Simulation summary

- MgPd5 (#65): AM05 electronic density of states near the Fermi level (within about 0.2 eV) 1.020 states/eV per atom
- MoP2 (C2/m), -1.5% biaxial strain in the (001) plane: WC electronic density of states near the Fermi level (within about 0.2 eV) 0.209 states/eV per atom, total energy per atom referenced to zero strain 7.467 meV/atom, average in-plane stress (tensile positive) -5.811 GPa
- NbRhAg2 (#123): PBEsol electronic density of states near the Fermi level (within about 0.2 eV) 1.010 states/eV per atom, average electron speed at the Fermi level 3.504 10⁵ m/s
- Mo2RhPt (#123): r2SCAN electronic density of states near the Fermi level (within about 0.2 eV) 0.655 states/eV per atom, average electron speed at the Fermi level 4.986 10⁵ m/s
- LaAgGa2Al (Imm2): SCAN electronic density of states near the Fermi level (within about 0.2 eV) 0.240 states/eV per atom
- Nb5Ni (#65), under biaxial strain of -2% in the (001) plane: HSE06 electronic density of states near the Fermi level (within about 0.2 eV) 0.716 states/eV per atom, total energy per atom referenced to zero strain 12.12 meV/atom, average in-plane stress (tensile positive) -5.610 GPa
- B2 YZn (Pm-3m): PBEsol electronic density of states near the Fermi level (within about 0.2 eV) 1.160 states/eV per atom, average electron speed at the Fermi level 2.861 10⁵ m/s, G_H 34.41 GPa, E_VRH 87.91 GPa, elastic modulus C11 94.87 GPa, elastic modulus C12 51.28 GPa; vs observed: C11 = 94 GPa, C12 = 46.5 GPa (single crystal, single-crystal measurement)
- LaPdGa (#187): HSE06 electronic density of states near the Fermi level (within about 0.2 eV) 0.607 states/eV per atom, average electron speed at the Fermi level 5.583 10⁵ m/s
- Hf3Bi (#223): r2SCAN electronic density of states near the Fermi level (within about 0.2 eV) 1.165 states/eV per atom
- In2AlGaN2Sb2 (#6): r2SCAN+D4 electronic density of states near the Fermi level (within about 0.2 eV) 0.166 states/eV per atom
- SrCdAgSn2 (#119): MS0 electronic density of states near the Fermi level (within about 0.2 eV) 0.219 states/eV per atom
- MgZr2Rh (P4mm), at 4.5 GPa: HSE06 electronic density of states near the Fermi level (within about 0.2 eV) 0.364 states/eV per atom, average electron speed at the Fermi level 5.080 10⁵ m/s